NaLi2V3O6 [No. 8] by r²SCAN (remark: without LO-TO splitting) -> highest-frequency Γ mode without LO–TO splitting 731 cm⁻¹
KMgCuS2 [No. 13] by r²SCAN (remark: without LO-TO splitting) -> highest-frequency Γ mode without LO–TO splitting 414 cm⁻¹
RbNa2SbO4 [No. 121], +3% biaxial strain in the (001) plane by r2SCAN+D3(BJ) (remark: without LO-TO splitting) -> highest-frequency Γ mode without LO–TO splitting 709 cm⁻¹
RbKAuAs [No. 11] by GGA-PBEsol (remark: without LO-TO splitting) -> highest-frequency Γ mode without LO–TO splitting 212 cm⁻¹
NbMo2 [No. 129] by PET-MAD-S 1.6 (machine-learned potential) (remark: without LO-TO splitting) -> highest-frequency Γ mode without LO–TO splitting 225 cm⁻¹
AgBi3S6 [P-1], -0.8% uniaxial strain along [010] by GGA-PBEsol (remark: without LO-TO splitting) -> highest-frequency Γ mode without LO–TO splitting 337 cm⁻¹
Al3N2P [No. 119], on the lattice of Ga3N2P by GGA-PBEsol (remark: without LO-TO splitting) -> highest-frequency Γ mode without LO–TO splitting 610 cm⁻¹
Al4N3As [No. 25] by HSE06 (remark: without LO-TO splitting) -> highest-frequency Γ mode without LO–TO splitting 691 cm⁻¹
HfPt2Ag [P4/mmm] by PET-OMat-S (machine-learned potential) (remark: without LO-TO splitting) -> highest-frequency Γ mode without LO–TO splitting 174 cm⁻¹
In3Al2AsSb4 [No. 160], +1% biaxial strain in the (10-10) plane by SevenNet-0 (machine-learned potential) (remark: without LO-TO splitting) -> highest-frequency Γ mode without LO–TO splitting 295 cm⁻¹
Li2TlGaTe4 [No. 82], -1% uniaxial strain along [001] by GGA-PBEsol (remark: without LO-TO splitting) -> highest-frequency Γ mode without LO–TO splitting 342 cm⁻¹
InPO4 [No. 65], +5.4% shear strain between [010] and [100] by r²SCAN (remark: without LO-TO splitting) -> highest-frequency Γ mode without LO–TO splitting 870 cm⁻¹
Lu4NO3 [Pm-3m] by SevenNet-0 (machine-learned potential) (remark: without LO-TO splitting) -> highest-frequency Γ mode without LO–TO splitting 346 cm⁻¹
Mn2N [No. 194] by GGA-PBEsol (remark: without LO-TO splitting) -> highest-frequency Γ mode without LO–TO splitting 607 cm⁻¹
ZrAgIn [No. 194] by SevenNet-l3i5 (machine-learned potential) (remark: without LO-TO splitting) -> highest-frequency Γ mode without LO–TO splitting 208 cm⁻¹
LuMgNO [No. 123] by r²SCAN (remark: without LO-TO splitting) -> highest-frequency Γ mode without LO–TO splitting 536 cm⁻¹
VTaP2 [No. 164] by GGA-PBEsol (remark: without LO-TO splitting) -> highest-frequency Γ mode without LO–TO splitting 420 cm⁻¹
inverse Heusler Mn2RuSn [No. 216], -0.5% biaxial strain in the (111) plane by r²SCAN (remark: without LO-TO splitting) -> highest-frequency Γ mode without LO–TO splitting 243 cm⁻¹
ScIn2Al [No. 123] by optB88-vdW (remark: without LO-TO splitting) -> highest-frequency Γ mode without LO–TO splitting 211 cm⁻¹
Hf2Si [No. 140], +1.2% biaxial strain in the (001) plane by HSEsol (remark: without LO-TO splitting) -> highest-frequency Γ mode without LO–TO splitting 353 cm⁻¹
In2Al2PSb2As [No. 5] by PET-OMAD-S (machine-learned potential) (remark: without LO-TO splitting) -> highest-frequency Γ mode without LO–TO splitting 382 cm⁻¹
TiWVC3 [No. 156] by PET-OMAD-S (machine-learned potential) (remark: without LO-TO splitting) -> highest-frequency Γ mode without LO–TO splitting 685 cm⁻¹
Ga7P3N2Sb2 [No. 160] by PET-OMat-S (machine-learned potential) (remark: without LO-TO splitting) -> highest-frequency Γ mode without LO–TO splitting 570 cm⁻¹
rocksalt GaTe [No. 225], +6.75% shear strain between [001] and [110] by PET-MAD-S 1.6 (machine-learned potential) (remark: without LO-TO splitting) -> highest-frequency Γ mode without LO–TO splitting 81 cm⁻¹; vs observed: unstrained GaTe (monoclinic, C2/m): highest zone-centre phonon 283.8 cm⁻¹ (angle-resolved polarized Raman)